Computed values

Crystal, Space group, Theory, Mean atomic volume [Å3/atom], experimental value
CsCd2Se3, "P1, #1", r2SCAN+rVV10, 33, -
Ti3PtN, "Pm-3m, #221", r²SCAN, 14, -
Pd3Tl2Se2, R-3m, PBE, 22, -
(SCl3)(PCl6), "P3, #143", r2SCAN+D4, 38, -
Li2Si2O5, P-4, r²SCAN, 12, "Li2Si2O5 (Ccc2): volume = 11.23 Å³/atom (293 K, diffraction)"
dimanganese phosphide (Mn2P), "F-43m, #216", r²SCAN, 14, Mn2P (P-62m): volume = 12.26 Å³/atom (diffraction)
inverse perovskite Ti3InC, -, PBE, 15, -
TiAg2Au, "P4/nmm, #129", r²SCAN, 17, -
uranium trioxide (UO3), "Cmmm, #65", r2SCAN+rVV10, 19, UO3 (Pm-3m): volume = 17.82 Å³/atom (diffraction)
NaAuTe4, "P2/c, #13", r2SCAN+rVV10, 32, -
PbBiAuO2, "Cmcm, #63", r2SCAN+rVV10, 19, -
BaGdTh2As4, "R-3m, #166", r2SCAN+rVV10, 29, -
UPt2Au2, "I4/mmm, #139", r²SCAN, 19, -
Ac2Ir2In, "P4/mbm, #127", r²SCAN, 26, -
RbNa2Zn3As3, "P4/nmm, #129", r²SCAN, 22, -
BaLuCuTe3, "Cmcm, #63", r2SCAN+rVV10, 30, -